{"formula": "SnGeSeS", "sg": "Pmc21, No. 26", "xc": "r2SCAN+rVV10", "atomic volume [Å³ per atom]": 24.1}
{"formula": "Li8Sb", "sg": "P-3m1, No. 164", "xc": "r²SCAN", "atomic volume [Å³ per atom]": 18.8}
{"formula": "Ge7Te8", "sg": "Fm-3m", "xc": "r²SCAN", "atomic volume [Å³ per atom]": 27.1}
{"formula": "AlHg2CuTe4", "sg": "Pmn21, No. 31", "xc": "r²SCAN", "atomic volume [Å³ per atom]": 31.2}
{"formula": "As2Se3 (arsenic triselenide)", "sg": "R-3m, No. 166", "experiment": "As2Se3 (P21/c): volume = 25.93 Å³/atom (diffraction)", "xc": "r2SCAN+rVV10", "atomic volume [Å³ per atom]": 23.1}
{"formula": "Li5Pt2Ge4", "sg": "P-3m1", "xc": "r²SCAN", "atomic volume [Å³ per atom]": 15.3}
{"formula": "Ga2Cd2PdNi3", "sg": "P4/mmm, No. 123", "xc": "GGA-PBEsol", "atomic volume [Å³ per atom]": 13.7}
{"formula": "Ba3Si4P6", "sg": "P21/m, No. 11", "experiment": "volume = 23.99 Å³/atom (diffraction)", "xc": "r2SCAN+rVV10", "atomic volume [Å³ per atom]": 24.0}
{"formula": "Cu2LiGe", "sg": "Fm-3m, No. 225", "experiment": "volume = 12.78 Å³/atom (diffraction)", "xc": "r²SCAN", "atomic volume [Å³ per atom]": 12.4}
{"formula": "Fe2MnGe2", "sg": "Pmma, No. 51", "xc": "r²SCAN", "atomic volume [Å³ per atom]": 14.1}
{"formula": "CsCuTeS3", "sg": "P213", "xc": "r2SCAN+rVV10", "atomic volume [Å³ per atom]": 31.1}
{"formula": "Zn3Fe", "sg": "P63/mmc, No. 194", "xc": "r²SCAN", "atomic volume [Å³ per atom]": 13.2}
{"formula": "WMgYLiN4", "sg": "I-4, No. 82", "xc": "r²SCAN", "atomic volume [Å³ per atom]": 12.6}
{"formula": "Mg5Sn3C2N10", "sg": "R-3m, No. 166", "xc": "GGA-PBEsol", "atomic volume [Å³ per atom]": 11.0}
{"formula": "W2FeO6", "sg": "Immm, No. 71", "xc": "r²SCAN", "atomic volume [Å³ per atom]": 11.7}
{"formula": "ZrHfS6", "sg": "Pm, No. 6", "xc": "HSE06+D3", "atomic volume [Å³ per atom]": 19.7}
{"formula": "CsGaBr4 (cesium tetrabromogallate)", "sg": "Pna21, No. 33", "xc": "r²SCAN", "atomic volume [Å³ per atom]": 39.1}
{"formula": "AlSc3B", "sg": "Pm-3m, No. 221", "xc": "r²SCAN", "atomic volume [Å³ per atom]": 20.1}
{"formula": "GaNi2As", "sg": "Pmn21, No. 31", "xc": "GGA-PBEsol", "atomic volume [Å³ per atom]": 13.2}
{"formula": "Mo3N4", "sg": "P63/m, No. 176", "xc": "r²SCAN", "atomic volume [Å³ per atom]": 12.0}
{"formula": "YGaSe3", "sg": "R3m", "xc": "r2SCAN+rVV10", "atomic volume [Å³ per atom]": 26.3}
{"formula": "Al3Zn5Ag3", "sg": "R3m, No. 160", "xc": "r²SCAN", "atomic volume [Å³ per atom]": 15.5}
{"formula": "Bi2Ti2O7 (bismuth pyrotitanate)", "sg": "P32, No. 145", "xc": "r²SCAN", "atomic volume [Å³ per atom]": 13.0}
{"formula": "SrCuBS4", "sg": "I4/mcm", "xc": "r²SCAN", "atomic volume [Å³ per atom]": 22.2}
{"formula": "Ti2N2F", "sg": "C2/c, No. 15", "xc": "r²SCAN", "atomic volume [Å³ per atom]": 11.0}
{"formula": "Zn4BeO5", "sg": "I-4", "xc": "r²SCAN", "atomic volume [Å³ per atom]": 10.6}
{"formula": "Y7O6F9", "sg": "P2/c", "xc": "r²SCAN", "atomic volume [Å³ per atom]": 13.2}
{"formula": "Ti5ScN6", "sg": "C2/m, No. 12", "xc": "r²SCAN", "atomic volume [Å³ per atom]": 9.7}
{"formula": "Sn4InSb7", "sg": "P3m1, No. 156", "xc": "r2SCAN+rVV10", "atomic volume [Å³ per atom]": 34.5}
{"formula": "CaFeO3 (calcium ferrate(IV))", "sg": "Pnma, No. 62", "xc": "r²SCAN", "atomic volume [Å³ per atom]": 10.5}
{"formula": "Bi3Na", "sg": "Pmmm, No. 47", "xc": "r²SCAN", "atomic volume [Å³ per atom]": 31.8}
{"formula": "LiGaTe2 (lithium gallium telluride)", "sg": "P-3m1, No. 164", "xc": "r2SCAN+rVV10", "atomic volume [Å³ per atom]": 29.0}